When La4SiSeS2 (space group P2/m) (on the lattice of Y4SiSeS2) is calculated with r²SCAN, the intrinsic resistivity at 300 K is 20.6 uOhm cm.
When tetragonal HfSiSe (hafnium silicon selenide) (space group No. 129) (at the lattice parameters of HfGeSe) is calculated with HSE06, the computed band-gap energy is 0.00 eV.
We ran r²SCAN on orthorhombic Hf₃TaC₂N₂ (space group No. 65) and found that its formation enthalpy is -1.39 eV/atom.
We ran GGA-PBEsol on NbIrSi (space group F-43m) (remark: doubtful) and found that its average high-frequency dielectric constant is 21.11 and its direction-averaged n(0) is 4.594.
When trigonal Ti₂Sn₃S₇Se₃ (space group No. 156) (uniaxial strain ∥ [112̄0]: +1.5%, transverse dimensions constant) is calculated with rVV10 (remark: doubtful: the cells may differ in a second way, such as a distortion that only some of them made, so their differences needn't come from the stated change), the computed band-gap energy is 0.27 eV.
We ran r²SCAN on tetragonal ordered CdS₀.₂₅Se₀.₇₅ (space group No. 115) and found that its volume is 27.9 A^3/atom.
When zinc-blende InSb (space group F-43m) is calculated with r²SCAN, the lattice thermal conductivity at room temperature, averaged over x, y and z is 16.09 W m-1 K-1 and the average κ_L at room temperature (isotopically pure) is 16.20 W m-1 K-1. In the lab, it shows a thermal conductivity of 20 W/(m K) (300 K).
We ran PET-OMat-S (machine-learned potential) on In2NiCu (space group P4/mmm) and found that its B_0 is 95 GPa.
When cubic barium fluoride (space group No. 225) ((110)-plane biaxial strain: +1.6%) is calculated with r²SCAN, the strain energy E_s is 2.477 meV per atom and the half-trace of the in-plane stress tensor (compression negative) is 1.540 GPa.
When hexagonal CsLiS (space group No. 187) is calculated with GGA-PBEsol, the lowest optical phonon frequency at Γ (imaginary shown as negative) is 104.7 1/cm, the average high-frequency dielectric constant is 4.102, the lattice thermal conductivity at room temperature, averaged over x, y and z is 2.862 W m-1 K-1, the basal-plane (⊥ c) lattice thermal conductivity at room temperature is 3.148 W m-1 K-1, the c-axis lattice thermal conductivity at room temperature is 2.291 W m-1 K-1 and the average κ_L at room temperature (isotopically pure) is 2.907 W m-1 K-1.
When Ba2Ag (space group R-3m) is calculated with LAK (remark: doubtful: it includes the strain energy of another functional's geometry), the formation enthalpy is -0.10 eV/atom.
When monoclinic Ba₂CuNiO₄ (space group No. 12) ((001)-plane biaxial strain: -3%, cell clamped out of plane) is calculated with HSE06, the computed band-gap energy is 2.89 eV.
We ran WC on Ca2PtPd (space group Fm-3m) and found that its near-Fermi-level density of states (DOS, window half-width ≈ 0.2 eV) is 0.250 states/eV per atom and its average v_F is 5.371 10⁵ m/s.
When Pd7In (space group Fm-3m) is calculated with revTPSS, the computed band-gap energy is 0.00 eV.
We ran BLYP on cubic NiAlIn (space group No. 216) and found that its maximum zone-centre vibrational frequency of the computational cell is 223.8 1/cm and its mixing energy relative to NiIn₂ and NiAl₂ in the Fm3̄m structure is 78.01 meV per atom.
When rhombohedral Be₃MgS₂Se₂ (space group No. 160) is calculated with r²SCAN, the crystal density is 3.194 g/cm^3, the ⟨d_NN⟩ is 2.184 Å, the cell parameter a is 3.661 Å, the cell parameter along the c axis is 36.75 Å and the Mg-site bond length averaged over the 4 nearest neighbours is 2.469 Å.
We ran HSE06+D3 on rhombohedral CdAt₂ (space group No. 166) (at 2 GPa) and found that its computed lowest direct bandgap is 2.285 eV.
When tetragonal MgCdGe₂As₄ (space group No. 82) (ε_[100] = +2%, uniaxial) is calculated with BLYP, the computed lowest direct bandgap is 0.147 eV.
We ran r²SCAN on monoclinic VTaGe₄ (space group No. 12) (at 20 GPa) and found that its near-Fermi-level density of states (DOS, window half-width ≈ 0.2 eV) is 0.292 states/eV per atom.
We ran GGA-PBEsol on triclinic Cs₂Cd₃Zr₂S₈ (space group No. 2) (remark: doubtful) and found that its conduction-band effective mass is 0.67 m_e.
We ran r²SCAN on wolframite-type GaTaO4 (space group P2/c) (+0.5% uniaxial strain along [100]) and found that its static k value is 21.3.
We ran TM on tetragonal Y₃Ni₂O₆ (space group No. 139) and found that its computed band-gap energy is 0.00 eV.
When trigonal Zr₂SnSe₃Te₃ (space group No. 156) is calculated with r2SCAN+rVV10, the B_0 is 29 GPa.
When Ga4S4TeSe (space group Imm2) is calculated with vdW-DF3-opt1, the volume is 24.7 A^3/atom.